With LAK, we obtain for hexagonal Hf4AlB2Te (P-6m2, #187) a DOS near EF (about ±0.2 eV) of 0.390 states/eV per atom.
With DFT-r2SCAN, we obtain for tetragonal BaAl2S4 (I422, #97) an electron band mass of 0.64 m₀.
Calculations on ScRhH6 (R-3m) with RPA@r²SCAN yield an E_f of -0.18 eV per atom.
With DFT-r2SCAN, we obtain for cubic MoCu3 (Fm-3m, #225) an E_f of 0.36 eV per atom.
With r²SCAN+SOC, we obtain for Rb2KTlBr4 (P2/m) a volume per atom of 39.0 Å³/atom.
Calculations on cubic IrPtCuGa (F-43m, #216) with DFT-PBEsol yield an E_f of -0.29 eV per atom.
Calculations on orthorhombic Na3H2F (Immm, #71) with DFT-HSE06 (remark: without LO-TO splitting) yield a top zone-centre optical mode of 853 cm^-1.
Calculations on orthorhombic CaAg3Si2 (Cmmm, #65) (with the lattice vectors of CaAg3Ga2) with DFT (LDA) yield a DOS near EF (about ±0.2 eV) of 0.320 states/eV per atom.
In the lab, C (R-3m) shows a volume of 8.74 Å³/atom (diffraction). Calculations on rhombohedral graphite (C) (R-3m, #166) with r²SCAN+rVV10 yield a volume per atom of 8.7 Å³/atom.
With DFT-PBEsol, we obtain for Ca2CoNiIn4 (Amm2) a volume per atom of 20.7 Å³/atom.
Calculations on orthorhombic MgHg2SSe2 (Cmc2_1, #36) with PET-OMat-S (machine-learned potential) yield a min. optical phonon freq. at Γ (imag. as negative) of 23.15 cm^-1, a mean phonon thermal conductivity κph at a temperature of 300 K of 0.597 W/(m K) and an orientation-averaged phonon thermal conductivity at 300 K for isotopically pure material of 0.600 W/(m K).
With DFT-HSE06, we obtain for Y2Sc2GaN5 (Immm) a computed lowest direct bandgap of 1.858 eV.
Calculations on rhombohedral NaBiTi2O6 (R3, #146) with DFT-r2SCAN yield a min. optical phonon freq. at Γ (imag. as negative) of 92.90 cm^-1.
Calculations on monoclinic Cd2MgSTe2 (Cm, #8) with TASK yield an electron band mass of 0.22 m₀.
In the lab, CaMgAsO4F (C2/c) at ambient pressure shows a volume of 12.11 Å³/atom (diffraction). Calculations on tilasite (CaMgAsO4F) (at a pressure of 4 GPa) with r²SCAN+D3(BJ)-ATM yield a volume per atom of 11.6 Å³/atom.
With DFT-r2SCAN, we obtain for rhombohedral HgZn3S3Se (R3m, #160) an E_f of -0.75 eV per atom.